- Sc5TiIn6 in Immm, (001) surface, 19.9 Å film: HISS net spin moment 0.28 μB/atom
- Mn2FeGa in F-43m: HSE06 net spin moment 2.40 μB/atom [lab value: Mn2FeGa (tetragonal Heusler (D0_22-type), I4/mmm): saturation moment per atom = 0.1775 μB (5 K, magnetometry)]